Crystal	Symmetry	Case	Theory	Remark	Result	measured
SrAl2C2	P-3m1	-	DFT-PBEsol	without LO-TO splitting	highest phonon wavenumber at q = 0 (without LO–TO splitting) 558 1/cm	-
CoMn3B2	Fmm2, no. 42	-	r2SCAN-L	-	magnetic moment per atom 1.0 Bohr magnetons per atom	-
Na2AgTiF7	Cm, no. 8	-	DFT-PBEsol	-	theoretical density 3.829 g/cc; ⟨dNN⟩ 2.032 Å; lattice parameter along the a axis 7.517 Å; b 7.475 Å; cell length c 5.183 Å; lattice parameter β (conventional cell) 94.49 deg	-
In4Se5S	Pm, no. 6	-	DFT-PBEsol	-	bulk elastic modulus 28 GPa	-
PbAtI	Cm	-	r2SCAN+rVV10	-	ΔHf -0.9 eV atom⁻¹	-
La2Zn3	P-3m1, no. 164	on the lattice of Sr2Zn3	DFT-r2SCAN	-	300 K lattice-scattering resistivity in the basal plane 58.16 μΩ cm; phonon-limited electrical resistivity ρc at 300 K 203.2 μΩ cm; electron-phonon coupling strength λ 0.533; electron mean free path λ (300 K) 3.098 nm	-
PdSe	P42/mmc	at 3 GPa	PET-OMat-S (machine-learned potential)	-	average volume per atom 22 Å3/atom	PdSe (P42/mbc) at ambient pressure: volume 19.50 Å³/atom (153 K, diffraction)
InGa2SbAs2	Cm, no. 8	-	DFT-PBEsol	without LO-TO splitting	highest phonon wavenumber at q = 0 (without LO–TO splitting) 256 1/cm	-
BaSrCuGe	R3m, no. 160	-	HISS	-	calculated electronic band gap 0.0 eV	-
NaCaLaBr6	P3, no. 143	-	DFT-PBEsol	-	average volume per atom 27 Å3/atom	-
Sn2SeS3	R-3m	-1.2% biaxial strain in the (0001) plane	DD-r2SCANH	-	calculated minimum direct band gap 1.892 eV	-
Al3BN2Sb2	P3m1	-	HISS	-	calculated electronic band gap 0.0 eV	-
Co3Rh	Pm-3m, no. 221	-	DFT-HSE06	-	lowest zone-center optical phonon frequency (negative if imaginary) 174.8 1/cm	-
SrCaGe2TeS3	Pm, no. 6	-	r2SCAN+rVV10	-	average volume per atom 26 Å3/atom	-
SnPtS2Se2	C2/m, no. 12	-	r2SCAN+rVV10	-	average volume per atom 23 Å3/atom	-
Hg2Zn3S2Te3	Imm2, no. 44	+2% uniaxial strain along [100]	DFT-r2SCAN	without LO-TO splitting	highest phonon wavenumber at q = 0 (without LO–TO splitting) 265 1/cm	-